According to Meep, on r2SCAN, MnZn2Ga (space group P4/mmm) has a WGP ER (λ = 193 nm) of 13.4 dB and a wire-grid polarizer transmittance at 193 nm of 33 %.
At the Boltzmann equation in r2SCAN level, Ca2BeSi2O7 (space group P-421m) shows an off-diagonal fraction κ_OD/κ_L at 300 K (BTE, r2SCAN) of 18.83 %, a highest-to-lowest directional ratio of lattice thermal conductivity κ_l at 300 K obtained by solving the BTE with r2SCAN force constants of 1.42, a lowest directional κ_L at 300 K (r2SCAN, phonon BTE) of 2.74 W/(m K), a r2SCAN average phonon linewidth-to-frequency ratio at 300 K of 2.5 % and a BTE-calculated mean phonon thermal conductivity κ_ph at 300 K using the r²SCAN functional of 3.51 W/(m K).
According to r2SCAN, GdPb3 (space group Pm-3m) has a B_0 of 54 GPa.
According to r2SCAN+rVV10, orthorhombic BiNbO6Ti (space group Pna21) has a V/N of 12.2 Å³ per atom.
At the HSE06, of the electrons alone, at long wavelengths level, rhombohedral Al4C3 shows a birefringence magnitude of 0.186 and a refractive index n of 2.652. Measurements on it find a refractive index of 2.7 (hexagonal, at 589 nm).
At the r2SCAN level, tetragonal BaIn6Pd (space group P4/mmm) shows a total magnetic moment per atom of 0.00 Bohr magnetons per atom.
At the r2SCAN+rVV10 level, a (310) slab of tetragonal GaTe4Y5 (space group I4/m) shows a surface energy of 0.70 J m-2.
At the r2SCAN level, a (110) slab of orthorhombic CuInMg2Se4 (space group Pmn21) shows a surface energy of 0.39 J m-2.
According to PBEsol, CuGe2As3 (space group Cc) (compare: mixture) has a volume V from the PBE functional revised for solids (PBEsol) of 21.82 Å³ per atom and an energy of formation ΔE_f (GGA-PBEsol) of -0.015 eV per atom.
According to r2SCAN, orthorhombic C4OsSc3 (space group Immm) has a degree of current spin polarization (negative when minority-spin dominated) of 0.00 %, a minimum plasma frequency over all directions of 1.93 eV, a highest Drude plasma frequency along any direction of 5.11 eV, a resistivity × mean free path (ρλ) of 18.3 10⁻¹⁶ Ω m², a ρλ figure of merit along the optimum axis of 8.9 10⁻¹⁶ Ω m² and a resistivity–mean free path product along the least favorable axis of 56.5 10⁻¹⁶ Ω m².
At the r2SCAN level, LaMg3Ga2 (space group P6/mmm) shows a crystallographic density D_x of 4.22 g cm⁻³, a formation energy with respect to competing phases of 142 meV atom⁻¹, an atomisation energy per atom of 2.75 eV per atom and a total DOS at the Fermi energy of 0.57 per eV per atom.
According to r2SCAN+DMFT on the frontier bands at 600 K, paramagnetic, spinel LiTi2O4 (space group Fd-3m) (bands: r2scan, kelvin: 600) has an E_g from paramagnetic frontier-band DMFT of 0.0 eV, a quasiparticle mass renormalisation factor from DMFT in the frontier-band subspace of 1.5 and a long-time local moment m_z (frontier-band DMFT, PM phase) of 0.2 Bohr magnetons.
According to r2SCAN, orthorhombic AlHo2Ni2 (space group Immm) has a V/N of 18.2 Å³ per atom.
At the r2SCAN level, Na2Sn4O9 (space group P-3c1) shows a crystallographic density D_x of 5.97 g cm⁻³, a formation energy with respect to competing phases of 65 meV atom⁻¹ and an atomisation energy per atom of 4.54 eV per atom.
According to a thermal average over PBEsol's bands (fitted to HSE06's, with spin-orbit coupling), B3 BeTe has a hole conductivity effective mass (HSE06 bands) of 0.397 mₑ.
At the r2SCAN level, Hf2CuSi2 (space group P4/mbm) shows a G of 95 GPa and a modulus of elasticity in tension of 236 GPa.
According to r2SCAN+rVV10, from the optical spectrum, rhombohedral Ni3SeTe (space group R3) has a conduction-electron plasma energy of 3.49 eV.
At the r2SCAN level, the (001) surface of Cu2MgSiTeS3 (space group Cm) shows a surface energy of 0.36 J m-2.
According to HSE06, orthorhombic GaP3Sr3 (space group Cmce) has a calculated minimum vertical gap between the valence and conduction bands of 1.38 eV and a calculated band gap including spin-orbit coupling of 1.37 eV.
At the r2SCAN, from the Fermi surface level, rhombohedral In3Te2 (space group R-3m) shows a directionally averaged Drude plasma energy of 4.35 eV.
According to r2SCAN+rVV10, cubic BLiSi (space group F-43m) has a formation energy from the elements of -0.19 eV per atom.
According to MPB, on r2SCAN with the gap of HSE06, tetragonal Bi2O9SrTa2 has a min. pitch of two adjacent waveguides operating at 450 nm of 592 nm.
According to r2SCAN, the (111) surface of MnCo2Ga3 (space group P4/mmm) has a surface energy of 1.60 J m-2.
At the r2SCAN level, rhombohedral La4O12SnTi2 (space group R-3) shows a high-frequency dielectric constant ε_∞ (r2SCAN) of 5.07.
At the r2SCANh level, Föppl-structure Li2O2 shows a calculated E_gap of 4.08 eV. Experimentally, it has an optical gap of 3.0 eV (powder, 295 K, UV/Vis diffuse reflectance).
According to r2SCANh, orthorhombic CdHg2SeTe2 (space group Imm2) has a calculated E_gap of 0.39 eV.
At the r2SCAN level, 3R-CaGe2 (space group R-3m) shows a B_0 of 57 GPa.
At the r2SCAN with the gap of HSE06, with independent particles level, orthorhombic Ca2Si shows a k (film, λ = 248 nm) of 2.05 and a film refractive index at 248 nm of 1.19.
At the r2SCAN level, orthorhombic GaPdTm (space group Pnma) (remark: 4f moments left out) shows a total magnetic moment per atom of 0.00 Bohr magnetons per atom.
At the r2SCAN with independent particles and HSE06's gap, where absorption reaches 1 per μm level, NdSb3Te6 (space group R-3m) (remark: by direct transitions alone, 0.30 eV above the indirect gap) shows an E(α = 1 μm⁻¹) of 1.10 eV.
According to G₀W₀@r2SCAN (with r2SCAN's spin-orbit coupling added), hexagonal B2O7Sb2Sr (space group P63/m) has a calculated minimum direct band gap (G0W0+SOC) of 4.83 eV and a calculated difference between the direct and fundamental band gaps (G0W0+SOC) of 0.04 eV.
At the r2SCAN level, tetragonal BeHgTe2 (space group I-42d) shows a maximum directional lattice thermal conductivity at 300 K from the Boltzmann transport equation with r2SCAN of 1.70 W/(m K).